the potassium tantalum molybdenum oxide KTaMoO6 (Ima2) (NM calculation) was studied in r2SCAN, where its calculated smallest direct gap equals 3.08 eV. the silver magnesium vanadium fluoride AgMgVF6 (Imma) was studied in r2SCAN, where its ρ equals 3.62 g/cc, its decomposition energy ΔEd (compound minus competing phases) equals 59 meV per atom and its cohesive energy per atom equals 4.59 eV per atom. K3Na12I5F10 (P4/mmm) was studied in r2SCAN, where its ρ equals 3.19 g/cc, its decomposition energy ΔEd (compound minus competing phases) equals 50 meV per atom and its cohesive energy per atom equals 3.47 eV per atom. Within r2SCAN+U, FeO(SO4) (P4/n) is found to have a net magnetic moment μ of 0.57 μB/atom. AlFLi6MoO7 (F-43m) was studied in HSE06, where its calculated band gap Eg equals 1.20 eV. Within r2SCAN+U, Li2V(PO4)F2 (Pc) is found to have a cell volume per atom of 10.4 Å^3/atom. Br2H6N2Ni (Imm2) was studied in r2SCAN+rVV10, where its ρ equals 3.42 g/cc, its decomposition energy ΔEd (compound minus competing phases) equals 18 meV per atom and its cohesive energy per atom equals 3.40 eV per atom. the barium molybdenum telluride BaMo3Te3 (P63/m) was studied in r2SCAN, where its ρ equals 7.23 g/cc, its decomposition energy ΔEd (compound minus competing phases) equals 71 meV per atom, its cohesive energy per atom equals 4.39 eV per atom and its DOS at the Fermi level equals 0.42 per eV per atom. triclinic BNdO3 was studied in PBE0, where its cell volume per atom equals 12.4 Å^3/atom. Experiment gives it a volume of 12.10 Å³/atom (293 K, diffraction). Within PBE, Co2NiPtN (P4/mmm) is found to have a cell volume per atom of 11.0 Å^3/atom. the barium lead germanide Ba6PbGe2 (P-62m) was studied in HSE06, where its calculated band gap Eg equals 0.00 eV. calcite-type CO3Sr was studied in HSE06, where its calculated band gap Eg equals 6.56 eV. Within PBE, SbSeU (P4/nmm) is found to have an E_f of -0.81 eV per atom. Within the RPA on formation and cohesion (on PBEsol's orbitals), iridarsenite (As2Ir) is found to have a ΔEf^RPA of -0.54 eV per atom. Within HSE06, BrClI3Rb5 (R3m) is found to have a calculated band gap Eg of 4.87 eV. the cesium sodium gallium phosphide Cs2NaGaP2 (Ibam) was studied in HSEsol, where its cell volume per atom equals 28.5 Å^3/atom. Within r2SCAN, Na3Al4Si2 (Imm2) (no spin) is found to have an E_f of 0.01 eV per atom. Within r2SCAN, the thallium manganese platinum sulfide Tl2MnPt3S6 (P-3m1) is found to have an E_f of -0.62 eV per atom. Within HSE06, elpasolite CoCs2F6K is found to have a calculated band gap Eg of 5.36 eV. Within PBE, the thallium osmium oxide TlOs2O6 (Fd-3m) is found to have a net magnetic moment μ of 0.00 μB/atom. AcCe3F8Te2 (Pmc21) was studied in r2SCAN+U (remark: the magnetic order is undecided), where its net magnetic moment μ equals 0.21 μB/atom. As2MnO7 (C2) was studied in r2SCAN+U, where its largest atomic magnetic moment equals 2.57 μB, its saturation magnetic polarisation Js equals 0.00 T and its energy of the lowest non-ferromagnetic order relative to the ferromagnetic state equals -7 meV per magnetic atom. CsSi2BO6 (Pm) was studied in r2SCAN, where its net magnetic moment μ equals 0.00 μB/atom. Within r2SCAN+rVV10, PbAl2O4 (Ama2) is found to have a calculated band gap Eg of 4.37 eV.